{"formula": "SrHfO3", "sg": "P63/mmc", "xc": "DD-PBE0", "theoretical smallest direct gap [eV]": 5.881, "expt.": "SrHfO3 (Pnma): band gap 6.1 eV (film, spectroscopic ellipsometry)"}